Q: What does GW (G0W0@LDA) give for InAl2P3 (P3m1, #156)?
A: The computed band gap is 1.89 eV.

Task: estimate the HSE06@PBE result for LaYN2 (C2/m, #12).
Answer: computed band gap 1.02 eV

Q: What does AM05 give for Pb2HfSnO6 (I4mm, #107) (at a pressure of 4 GPa)?
A: The computed band gap is 2.43 eV.

Task: estimate the hybrid DFT (HSE06) result for Se (P3121) (-2% biaxial strain in the (0001) plane).
Answer: computed band gap 0.89 eV
Experimentally, unstrained Se (P3121) has a band gap of 1.8 eV (298 K).

Task: estimate the LAK result for AlWN2 (Imm2, #44).
Answer: computed band gap 0.00 eV

Q: What does DFT (LDA) give for cubic BaZrO3 (Pm-3m) (+3% biaxial strain in the (001) plane)?
A: The computed band gap is 2.81 eV.
When unstrained BaZrO3 (perovskite, Pm-3m) is measured, the band gap is 5.0 eV (powder, optical spectroscopy).

Task: estimate the HSE06@PBE result for zhangpeishanite (BaFCl) (at the lattice parameters of BaFBr).
Answer: computed band gap 6.91 eV

Q: What does WC give for Bi2SbS3 (P-3m1, #164)?
A: The computed band gap is 0.00 eV.

Task: estimate the r2SCAN+D3(BJ) result for TiGe2 (Immm, #71) (at the lattice parameters of TiSi2).
Answer: computed band gap 0.00 eV
As measured, unstrained TiGe2 (Fddd) has a band gap of 0 eV (metallic, no gap).

Q: What does mBJ give for YLuTaNbO8 (P2, #3)?
A: The computed band gap is 4.33 eV.

Q: What does DFT-PBEsol give for Rb2AuCuO2 (C2/m, #12) (at the lattice parameters of Cs2AuCuO2)?
A: The computed band gap is 1.09 eV.

Task: estimate the LAK result for a two-dimensional structure of SnS2.
Answer: computed band gap 2.31 eV

Q: What does HSE06@PBE give for PbSnOH2 (Pmmn, #59)?
A: The computed band gap is 0.55 eV.

Q: What does HSE03 give for α-GeTe?
A: The computed band gap is 0.57 eV.
Experiment gives it an optical gap of 0.8 eV (crystalline, approximate absorption edge, probably Burstein-shifted above the true gap).

Q: What does HSE06@PBE give for Cs4HfSnCl12 (R-3m, #166) (+3% (10-10) biaxial strain, out-of-plane dimension fixed)?
A: The computed band gap is 4.37 eV.

Q: What does hybrid DFT (HSE06) give for a two-dimensional structure of SbAsSeTe2 (at the lattice parameters of SbScSeTe2)?
A: The computed band gap is 0.96 eV.

Q: What does DFT-PBEsol give for rutile SnO2 ((110) biaxial strain, ε = -0.75%)?
A: The computed band gap is 1.02 eV.
Measurements on unstrained SnO2 (rutile, P42/mnm) find a band gap of 3.8 eV (powder, UV-vis-NIR diffuse reflectance).

Q: What does DFT (r2SCAN) give for MgO2 (R-3m)?
A: The computed band gap is 2.97 eV.
Measurements on MgO2 (Pa-3) find an optical gap of 4.41 eV (nanostructure, UV-Vis absorption).

Task: estimate the DFT (r2SCAN) result for clinoenstatite (MgSiO3) (P2_1/c, #14) (+1.2% [100] uniaxial strain).
Answer: computed band gap 5.49 eV
In experiments on unstrained MgSiO3 (enstatite, Pbca), the band gap is 8.8 eV (300 K, normal-incidence specular reflectance).

Q: What does HSE06@PBE give for MgSn3O4 (P4mm, #99)?
A: The computed band gap is 1.71 eV.

Task: estimate the GW (G0W0@PBE) result for CaMgGe (F-43m, #216).
Answer: computed band gap 1.05 eV

Task: estimate the DFT-PBE result for AgCrSeTe (R3m, #160) ((0001) biaxial strain, ε = +3%).
Answer: computed band gap 0.00 eV

Task: estimate the DFT (r2SCAN) result for Zn4S3Se (P3m1, #156).
Answer: computed band gap 2.24 eV

Task: estimate the GW (G0W0@PBE) result for InGaN2 (P3m1, #156).
Answer: computed band gap 0.74 eV
Measurements on In0.5Ga0.5N (alloy, wurtzite, P63mc) find a band gap of 1.75 eV (film, 295 K, optical absorption).